rock-salt YP (Fm-3m): theory against experiment

Cohesive energy. Measurements give 1051 kJ/mol, or 5.446 eV per atom (heats of formation). Calculations give 5.5 eV/atom with PBE, 5.83 eV/atom with r²SCAN+rVV10 and 5.62 eV/atom with r2SCAN.

Volume. In the lab it is 22.57 Å³/atom (diffraction) and 22.69 Å³/atom (diffraction). Calculations give 22.77 Å³/atom with PBE, 23.52 Å³/atom with LAK, 22.93 Å³/atom with r2SCAN, 22.74 Å³/atom with r²SCAN+rVV10, 22.19 Å³/atom with vdW-DF3-opt1, 22.78 Å³/atom with MACE-MPA-0 (machine-learned potential), 24.21 Å³/atom with vdW-DF2, 22 Å³/atom with WC, 23.01 Å³/atom with PET-MAD-S 1.6 (machine-learned potential), 23.86 Å³/atom with BLYP, 22.81 Å³/atom with PET-OMat-S (machine-learned potential), 21.44 Å³/atom with LDA, 22.69 Å³/atom with HSE06 and 21.97 Å³/atom with PBEsol.

Density. In the lab it is 4.32 g/cm³ (X-ray). Calculations give 4.38 g/cm³ with r²SCAN+rVV10, 4.34 g/cm³ with r2SCAN and 4.372 g/cm³ with PBE.